First-principles data

Calculations on FeIr3Rh12 (space group P4/mmm, No. 123) with DFT (PBEsol) yield an electronic density of states near the Fermi level (within about 0.4 eV) of 1.219 states/eV per atom, a spin polarization around the Fermi energy of 3.73 %, a G_VRH of 176.5 GPa, a modulus of elasticity (Hill average) of 442.8 GPa, a stiffness matrix element C11 of 478.6 GPa and a stiffness matrix element C12 of 218.4 GPa.
With r²SCAN+SOC, we obtain for a Cu-for-Al substitution (Cu_Al) in Ni3ZnAl2 (space group P4/mmm, No. 123) (1 out of 8) an electronic density of states near the Fermi level (within about 0.4 eV) of 0.510 states/eV per atom.
With r2SCAN meta-GGA, we obtain for NbAu2Zn3 (space group P4/mmm, No. 123) an electronic density of states near the Fermi level (within about 0.4 eV) of 0.383 states/eV per atom.
With r2SCAN meta-GGA, we obtain for a neutral vacant Cr site (Va_Cr) (site 3 of 3) in V3Cr5 (space group Cmmm, No. 65) (32 atoms per supercell) an electronic density of states near the Fermi level (within about 0.4 eV) of 0.858 states/eV per atom.
Calculations on Mg2Ir2Li3Zn (space group C222) with TM yield an electronic density of states near the Fermi level (within about 0.4 eV) of 0.344 states/eV per atom.
Calculations on Hf substituting for Ta in TaPd2 (space group Immm) (1 in 9) with DFT (PBEsol) yield an electronic density of states near the Fermi level (within about 0.4 eV) of 0.587 states/eV per atom.
With vdW-DF2, we obtain for Sc4TaN5 (space group Immm, No. 71) an electronic density of states near the Fermi level (within about 0.4 eV) of 0.218 states/eV per atom.
Calculations on Be substituting for Cu in Ba2CuO3 (space group Immm) (1 in 5) with DFT (PBEsol) (remark: doubtful: a missing or small moment may come from starting with too little spin, or none) yield an electronic density of states near the Fermi level (within about 0.4 eV) of 0.085 states/eV per atom.
With HSEsol, we obtain for a Cd-for-Zn substitution (Cd_Zn) in Sc4AuZnGa2 (space group R-3m, No. 166) (1 out of 4) an electronic density of states near the Fermi level (within about 0.4 eV) of 0.446 states/eV per atom.
Calculations on neutral interstitial N (N_i) in NbN (space group P-62m, No. 189) (36 atoms per supercell) with DFT-LDA yield an electronic density of states near the Fermi level (within about 0.4 eV) of 0.117 states/eV per atom.
With r2SCAN meta-GGA, we obtain for a Ga-for-Pd substitution (Ga_Pd) in MnP-type PdSi (space group Pnma, No. 62) (1 out of 16) an electronic density of states near the Fermi level (within about 0.4 eV) of 0.297 states/eV per atom.
With DFT-LDA, we obtain for Ag7Al3 (space group Pm, No. 6) (remark: doubtful) an electronic density of states near the Fermi level (within about 0.4 eV) of 0.253 states/eV per atom.
Calculations on TiTa4NbC6 (space group Pmm2, No. 25) with vdW-DF-cx yield an electronic density of states near the Fermi level (within about 0.4 eV) of 0.324 states/eV per atom.
With r2SCAN meta-GGA, we obtain for a K-for-Ba substitution (K_Ba) in BaMg2Ga6 (space group Immm, No. 71) (1 out of 4) an electronic density of states near the Fermi level (within about 0.4 eV) of 0.308 states/eV per atom.
With HSE12s, we obtain for a Na-for-Au substitution (Na_Au) in A15 Ta3Au (1 out of 8) an electronic density of states near the Fermi level (within about 0.4 eV) of 0.899 states/eV per atom.
Calculations on NbPd6Zn (space group P4/mmm) with MS1 yield an electronic density of states near the Fermi level (within about 0.4 eV) of 0.500 states/eV per atom.
Calculations on Fe substituting for Ti in NiAs-type TiSe (space group P63/mmc) (1 in 18) with HSE06 hybrid DFT yield an electronic density of states near the Fermi level (within about 0.4 eV) of 0.272 states/eV per atom, a spin polarization around the Fermi energy of -3.95 %, a net μ_spin per cell of 3.694 μB and a largest single-site spin moment (m_max) of 3.054 μB.
Calculations on Ni9Ag2AuC3 (space group P-3m1, No. 164) with DFT (PBEsol) yield an electronic density of states near the Fermi level (within about 0.4 eV) of 0.809 states/eV per atom, a spin polarization around the Fermi energy of -6.63 %, a largest single-site spin moment (m_max) of 0.177 μB and a formation energy referenced to the Pm-3m phases of Ni3AuC and Ni3AgC of -0.726 meV/atom.
With DFT (PBEsol), we obtain for B2 VRu (space group Pm-3m, No. 221) an electronic density of states near the Fermi level (within about 0.4 eV) of 1.645 states/eV per atom.
Calculations on RhPt2Al4 (space group C2/m, No. 12) with HSE06 hybrid DFT yield an electronic density of states near the Fermi level (within about 0.4 eV) of 0.124 states/eV per atom.
With HSE06 hybrid DFT, we obtain for a Zn-for-Ga substitution (Zn_Ga) (site 1 of 3) in Y2Cu3InGa4 (space group C222, No. 21) (1 out of 12) an electronic density of states near the Fermi level (within about 0.4 eV) of 0.327 states/eV per atom.
Calculations on hexagonal close-packed Y with HSE03 yield an electronic density of states near the Fermi level (within about 0.4 eV) of 1.545 states/eV per atom.
Calculations on TaNb2Mo3 (space group Cmm2, No. 35) with DFT (PBEsol) yield an electronic density of states near the Fermi level (within about 0.4 eV) of 0.708 states/eV per atom.
With r²SCAN+SOC, we obtain for a Cd-for-Al substitution (Cd_Al) in TiCu2Al (space group Fm-3m, No. 225) (1 out of 8) an electronic density of states near the Fermi level (within about 0.4 eV) of 0.400 states/eV per atom.
Calculations on SrAu2Ga2 (space group P4/nmm) with optB88-vdW yield an electronic density of states near the Fermi level (within about 0.4 eV) of 0.445 states/eV per atom.
With DFT (PBEsol), we obtain for Ti2Ga (space group I4/mmm, No. 139) an electronic density of states near the Fermi level (within about 0.4 eV) of 0.856 states/eV per atom.
With DFT (PBEsol), we obtain for BaPt4In6 (space group I-42m, No. 121) an electronic density of states near the Fermi level (within about 0.4 eV) of 0.360 states/eV per atom.
Calculations on a Mn-for-Cu substitution (Mn_Cu) (8-fold site) in CuFeSb (space group R3m, No. 160) (1 out of 8) with optB88-vdW yield an electronic density of states near the Fermi level (within about 0.4 eV) of 0.624 states/eV per atom, a spin polarization around the Fermi energy of -17.17 %, a net μ_spin per cell of 20.14 μB and a largest single-site spin moment (m_max) of 2.990 μB.
When Fe3Sn (P63/mmc) is measured, the ordered moment is 2.27 μB (single crystal, for Fe, 2 K, SQUID saturation magnetisation per Fe). With r2SCAN meta-GGA, we obtain for Fe3Sn (space group Fm-3m, No. 225) an electronic density of states near the Fermi level (within about 0.4 eV) of 0.821 states/eV per atom, a spin polarization around the Fermi energy of -60.01 %, a stiffness matrix element C11 of 86.39 GPa, a stiffness matrix element C12 of 167.2 GPa, a stiffness matrix element C44 of 23.77 GPa and a largest single-site spin moment (m_max) of 2.791 μB.
Calculations on an Al-for-Ga substitution (Al_Ga) in NbAgGa2 (space group P4/mmm, No. 123) (1 out of 16) with HSE06 hybrid DFT yield an electronic density of states near the Fermi level (within about 0.4 eV) of 0.217 states/eV per atom.
With vdW-DF-cx, we obtain for Y substituting for Ca in Sr2CaTaO6 (space group P21/c) (1 in 4) an electronic density of states near the Fermi level (within about 0.4 eV) of 0.891 states/eV per atom.
Calculations on a Ni-for-Co substitution (Ni_Co) in Nb2Cr3Co (space group R-3m, No. 166) (1 out of 4) with DFT (PBEsol) yield an electronic density of states near the Fermi level (within about 0.4 eV) of 1.307 states/eV per atom.